Simulation summary

| compound | symmetry | system | theory | remark | result | measured |
|---|---|---|---|---|---|---|
| Ni | Fm-3m | - | r2SCAN meta-GGA | - | C12 175.7 GPa; C44 148.2 GPa; largest local spin magnetic moment μ_spin 0.822 Bohr magnetons; Poisson's ratio (Hill) 0.288; polycrystalline longitudinal sound velocity 6.319 km s⁻¹; transverse sound velocity vt of the polycrystalline aggregate 3.447 km s⁻¹ | C12 = 147.3 GPa (fcc), C44 = 124.7 GPa (single crystal, 293 K, adiabatic), ordered moment = 0.62 μB (for Ni, neutron scattering), Poisson's ratio = 0.31 (polycrystal, 295 K), longitudinal speed of sound = 5.81 km/s (298 K), transverse speed of sound = 3105 m/s (fcc, polycrystal) |
| ZnN2H4S | P21, monoclinic | - | GGA-PBEsol | - | incompressibility 29 GPa | - |
| HgZnSeTe | R3m, rhombohedral | -3% biaxial strain parallel to (10-10) | GGA-PBEsol | - | total energy per atom referenced to zero strain 13.31 meV/atom; average in-plane normal stress (+ tensile, − compressive) -2.486 GPa | - |
| HfNbO4 | P-4m2, tetragonal | +1% biaxial strain parallel to (001) | GGA-PBE | doubtful: the average over energy may be far from the value at the Fermi level itself, and can even change the other way | DOS within ~0.2 eV of EF 0.660 states/eV per atom | - |
| Cd2SeTe | P-4m2 | - | PBE+SOC | - | min. optical phonon freq. at Γ (imag. as negative) 27.81 cm⁻¹ | - |
| CdHgCl4 | P-4m2, tetragonal | - | PET-OMat-S+D3(BJ) (machine-learned potential) | - | min. optical phonon freq. at Γ (imag. as negative) 24.61 cm⁻¹ | - |
| defect chalcopyrite zinc indium selenide | - | +2.25% biaxial strain parallel to (001) | GGA-PBEsol | - | total energy per atom referenced to zero strain 3.925 meV/atom; average in-plane normal stress (+ tensile, − compressive) 1.017 GPa | - |
| B2 YZn | Pm-3m, cubic | - | GGA-PBEsol | - | ρ 5.889 g/cm^3; average nearest-neighbor distance ⟨dNN⟩ 3.046 Å; unit-cell edge length a 3.517 Å; mean Zn-site bond distance (CN = 8) 3.046 Å | a = 3.558 Å (β' (ordered beta-brass type), single crystal, 4.2 K, X-ray diffraction) |
| β-gallium monoselenide | P63/mmc, hexagonal | shear strain of +1.12% between the [1-100] and [0001] directions | PBE+D3(BJ) | doubtful | mean electronic dielectric constant ε∞ 7.907; n_avg (long-wavelength limit, mean over directions) 2.812 | unstrained GaSe (hexagonal, P63/mmc): electronic permittivity = 7.44 (in the basal plane); unstrained GaSe (phase not stated): refractive index = 2.6 (mid-infrared) |
| elemental bismuth-I | - | - | SCAN | doubtful | DOS within ~0.4 eV of EF 0.174 states/eV per atom | - |
| LiAg3V4O12 | Cm, monoclinic | - | PBE+U | - | magnetic moment 0.0 Bohr magnetons per atom | - |
| TiSiO4 | F-43m | +0.75% biaxial strain in the (001) plane | rigid-ion Morse (force field) | - | total energy per atom referenced to zero strain 0.617 meV/atom; average in-plane normal stress (+ tensile, − compressive) 0.658 GPa | - |
| cubic strontium hafnium oxide | Pm-3m, cubic | - | HSE06@PBE | - | calculated bandgap 5.6 eV | band gap = 6.1 eV (cubic perovskite) |
| Zr3Tl | Pm-3n | - | DFT-LDA | - | ΔEf -0.2 eV/atom | - |
| AlCu | Pm-3m, cubic | 4 GPa | r2SCAN meta-GGA | - | average volume per atom 13 A^3/atom | AlCu (C2/m) at ambient pressure: volume = 14.03 Å³/atom (diffraction) |
| monoclinic indium(II) selenide | - | +3.6% biaxial strain parallel to (001) | PET-MAD-S 1.6+D3(BJ) (machine-learned potential) | - | average volume per atom 26 A^3/atom | - |
| In2Ga3Al3N8 | Pm, monoclinic | +1% biaxial strain in (100), no Poisson relaxation | PET-OMAD-S (machine-learned potential) | - | total energy per atom referenced to zero strain 2.726 meV/atom; average in-plane normal stress (+ tensile, − compressive) 3.664 GPa | - |
| BiSbS3 | - | nanosheet, strained +2.4% along both in-plane axes | PBE0@PBE | - | calculated bandgap 2.4 eV | - |
| ScInN2 | R-3m | +1.2% biaxial strain in the (0001) plane | PET-OMAD-S (machine-learned potential) | - | min. optical phonon freq. at Γ (imag. as negative) 143.3 cm⁻¹ | - |
| K2CuAsCl6 | Fm-3m, cubic | - | rev-vdW-DF2 | without LO-TO splitting | highest phonon wavenumber at q = 0 (without LO–TO splitting) 283 cm⁻¹ | - |
| ZrSSe | C2/m, monoclinic | [010] axis strained by +1.5%, remaining dimensions unchanged | GFN1-xTB (tight binding) | doubtful: it relaxed to a cell whose proportions differ from the given one's by over 8% | calculated lowest direct bandgap 0.231 eV | - |
| barium sulphite (BaSO3) | P21/m, monoclinic | - | SevenNet-l3i5 (machine-learned potential) | - | ΔEf -2.2 eV/atom | formation enthalpy = -282.6 kcal/mol (298 K) |
| WMo3S6Se2 | Cm, monoclinic | 1.5 GPa | GFN1-xTB (tight binding) | doubtful: it relaxed to a cell whose proportions differ from the given one's by over 8% | average electron effective mass 0.92 mₑ | - |
| GeZrN2 | P-6m2 | - | GGA-PBE | - | average volume per atom 13 A^3/atom | - |